Simulation summary

WSSe [Cm], 2D slab, 2 layers / PBE+D3(BJ) / calculated energy gap 1.11 eV [experimental value: WSSe (P3m1): optical gap 1.9 eV (film, 1 layer, 0 K, photoluminescence)]
gamma-GaSe [R3m], sheet, 2 layers / revPBE+D3(BJ) / calculated energy gap 1.66 eV [experimental value: GaSe (R3m): band gap 2.3 eV (film, doped, 3 layers, 77 K, Scanning tunnelling spectroscopy)]
SnSSe [P3m1], 2D slab, 1 layer / BLYP+D3 / calculated energy gap 0.87 eV [experimental value: SnSSe (alloy, P-3m1): band gap 1.59 eV (nanostructure, diffuse reflectance)]
TaAlO4 [Cmc2_1] / HSE06@PBE / calculated energy gap 5.11 eV
AlGa5Sb2As4 [P1] / DFT (PBE) (remark: doubtful: the gap is so narrow that the bands may be crossed or inverted) / calculated energy gap 0.13 eV
MgSiN2 [P3m1], (11-20) surface plane, 6.2 Å film / DFT (PBEsol) / calculated energy gap 1.86 eV [experimental value: bulk MgSiN2 (wurtzite-type superstructure, orthorhombic, Pna21): band gap 5.6 eV (powder, X-ray absorption and emission spectroscopy)]
L12 Rh3Ti / DFT (PBEsol) / calculated energy gap 0.00 eV [experimental value: band gap 0 eV (a metal, no gap)]
Ag2GaSn [P-6m2], (11-20) surface, 4.8 Å film / DFT (r2SCAN) / calculated energy gap 0.00 eV